Calculated properties

r²SCAN+U gives MnGeO2(OH)2 (Fdd2) a largest atomic moment of 4.20 μB, a magnetisation of 0.00 T and a lead of parallel spins over the best other order of -12 meV per magnetic atom. Measurements on MnPdSb (F-43m) find an ordered moment of 3.95 μB (for Mn, XMCD sum rules) and a saturation moment per atom of 1.32 μB (C1b). r²SCAN+rVV10 predicts that half-Heusler MnPdSb has a largest atomic moment of 4.16 μB, a magnetisation of 0.83 T, a size of the spin polarisation at Fermi level of 38 % and a lead of parallel spins over the best other order of 115 meV per magnetic atom. r2SCAN predicts that Ni9Bi intermetallic (I4/mmm) (remark: the magnetic order is undecided) has a largest atomic moment of 0.86 μB, a magnetisation of 0.54 T, a size of the spin polarisation at Fermi level of 65 % and a lead of parallel spins over the best other order of 0.0 meV per magnetic atom. r2SCAN gives manganese ruthenium oxide (Mn2RuO4) (P41) a largest atomic moment of 3.80 μB, a magnetisation of 0.00 T and a lead of parallel spins over the best other order of -29 meV per magnetic atom. r2SCAN predicts that RbKMn2P2 (P4mm) has a largest atomic moment of 3.92 μB, a magnetisation of 0.00 T and a lead of parallel spins over the best other order of -440 meV per magnetic atom. r2SCAN gives lithium ruthenium fluoride (LiRuF4) (I41md) a largest atomic moment of 0.62 μB, a magnetisation of 0.00 T and a lead of parallel spins over the best other order of -3 meV per magnetic atom. In experiments on FeTiO3 (R-3), the ordered moment is 4 μB (for Fe, approximate, neutron diffraction). r²SCAN+U gives ferrous titanate (C2) a largest atomic moment of 3.37 μB, a magnetisation of 0.00 T and a lead of parallel spins over the best other order of -23 meV per magnetic atom. r²SCAN+U predicts that cadmium nickel oxide (CdNi2O3) (P-3m1) has a largest atomic moment of 1.68 μB, a magnetisation of 0.00 T and a lead of parallel spins over the best other order of -54 meV per magnetic atom. r2SCAN predicts that Eu2O2S (P-3m1) has a largest atomic moment of 6.02 μB, a magnetisation of 1.59 T, a size of the spin polarisation at Fermi level of 100 % and a lead of parallel spins over the best other order of 10 meV per magnetic atom. Experimentally, CeP (Fm-3m) has an ordered moment of 0.8 μB (for Ce). PBE predicts that rock salt cerium monophosphide has a largest atomic moment of 0.53 μB, a magnetisation of 0.14 T, a size of the spin polarisation at Fermi level of 64 % and a lead of parallel spins over the best other order of 14 meV per magnetic atom. r²SCAN+rVV10 predicts that cesium nickel sulfide (CsNi3S4) (P6/mmm) (remark: the magnetic order is undecided) has a largest atomic moment of 0.23 μB, a magnetisation of 0.06 T, a size of the spin polarisation at Fermi level of 94 % and a lead of parallel spins over the best other order of 1 meV per magnetic atom. r2SCAN gives U2PS (R-3m) a largest atomic moment of 2.28 μB, a magnetisation of 0.69 T, a size of the spin polarisation at Fermi level of 8 % and a lead of parallel spins over the best other order of 34 meV per magnetic atom.